First-principles data

Within PET-OMAD-S (machine-learned potential), WSe3 (tungsten triselenide) (P4/mbm, No. 127) is found to have a cell volume per atom of 35.0 Å3/atom. Within r2SCAN meta-GGA, NaLiMg2F6 (Amm2, No. 38) (+1% biaxial strain in the (100) plane) is found to have a cell volume per atom of 10.4 Å3/atom. KMn4SbO7 (Cmc2_1, No. 36) was studied in PBE+U, where its cell volume per atom equals 14.1 Å3/atom. AlGaHfMoO8 (Cm, No. 8) (-2.4% biaxial strain in the (010) plane) was studied in r2SCAN meta-GGA, where its cell volume per atom equals 11.8 Å3/atom. In2GeSiO7 (Cm, No. 8) was studied in revPBE, where its cell volume per atom equals 13.3 Å3/atom. Within PW91, AuIn3 (C2/m, No. 12) (-2.25% biaxial strain in the (001) plane) is found to have a cell volume per atom of 25.0 Å3/atom. HfZrO3Se (Pmm2) was studied in DFT (PBE) (remark: doubtful: it relaxed to a cell whose proportions differ from the given one's by over 8%), where its cell volume per atom equals 17.9 Å3/atom. Li2TaNbO6 (R3) was studied in PET-OMat-S (machine-learned potential), where its cell volume per atom equals 10.9 Å3/atom. AlB3Sb4 (Pmm2, No. 25) was studied in DFT-LDA, where its cell volume per atom equals 23.5 Å3/atom. Within DFT-LDA, Zn2PBr (R3m, No. 160) is found to have a cell volume per atom of 21.9 Å3/atom. LiBiO3 (lithium bismuthate) (R-3, No. 148) was studied in MACE-MPA-0 (machine-learned potential), where its cell volume per atom equals 13.0 Å3/atom. Ba2ZnBi2 (Ibam, No. 72) was studied in DFT (PBE), where its cell volume per atom equals 38.6 Å3/atom. Experimentally, it has a volume of 36.96 Å³/atom (200 K, diffraction). InGa5Te6 (Cm) was studied in r²SCAN+D3(BJ), where its cell volume per atom equals 31.3 Å3/atom. Within MS2, Lu2YSc3O9 (P3m1) (+3% biaxial strain in the (0001) plane) is found to have a cell volume per atom of 12.3 Å3/atom. ZnIn6SiN8 (P3m1, No. 156) was studied in PBE+D3(BJ), where its cell volume per atom equals 14.3 Å3/atom. Within PET-MAD-S 1.6 (machine-learned potential), K6TaNbSe8 (R3, No. 146) is found to have a cell volume per atom of 32.6 Å3/atom. Li3Co2NiO6 (C2/m, No. 12) (+0.8% biaxial strain in the (001) plane) was studied in DFT (PBEsol), where its cell volume per atom equals 8.1 Å3/atom. Within DFT-LDA, Hf2S2SeTe (P3m1, No. 156) is found to have a cell volume per atom of 22.8 Å3/atom. Within DFT (PBE), Sn2Si4CGe5 (Cm, No. 8) (at 4 GPa) is found to have a cell volume per atom of 20.9 Å3/atom. ZrNiB (Pmmn, No. 59) was studied in DFT (PBE), where its cell volume per atom equals 12.3 Å3/atom. Ni6InAs (P4/mmm, No. 123) (-1.2% biaxial strain in the (100) plane) was studied in MACE-MPA-0 (machine-learned potential), where its cell volume per atom equals 12.2 Å3/atom. Within PET-OMAD-S (machine-learned potential), Y6ScInN8 (R-3m, No. 166) is found to have a cell volume per atom of 13.7 Å3/atom. TaPbSe2 (P-6m2) (at 2 GPa) was studied in DFT (PBEsol), where its cell volume per atom equals 23.1 Å3/atom. Experimentally, TaPbSe2 (P-6m2) at ambient pressure has a volume of 23.96 Å³/atom (diffraction). Within DFT (PBEsol), BaCaNb2O6 (Pmm2, No. 25) is found to have a cell volume per atom of 13.1 Å3/atom. BaZnF4 (barium zinc fluoride) (R-3m, No. 166) (at 5 GPa) was studied in DFT-LDA, where its cell volume per atom equals 13.4 Å3/atom. In experiments on BaZnF4 (Cmc21) at ambient pressure, the volume is 14.72 Å³/atom (113 K, diffraction). Within r²SCAN+D3(BJ), ordered Cd0.5Hg0.5Se (P3m1, No. 156) is found to have a cell volume per atom of 28.9 Å3/atom. Within r²SCAN+SOC, NaLaSn2O6 (P4/mmm) (at 12 GPa) is found to have a cell volume per atom of 12.4 Å3/atom. Within rVV10, ZnSb2P2I2 (R3m, No. 160) is found to have a cell volume per atom of 30.5 Å3/atom. MgSn2CdS4 (Cmmm, No. 65) (at 2 GPa) was studied in PET-OMAD-S (machine-learned potential), where its cell volume per atom equals 20.6 Å3/atom. HfZrMo2O8 (C222, No. 21) was studied in DFT (PBEsol), where its cell volume per atom equals 13.4 Å3/atom. Within PET-OMAD-S (machine-learned potential), W3Ge2Si4 (I4/mmm, No. 139) is found to have a cell volume per atom of 13.9 Å3/atom. InGa2As2Sb (P3m1, No. 156) (+2% biaxial strain in the (10-10) plane) was studied in DFT-LDA, where its cell volume per atom equals 26.5 Å3/atom.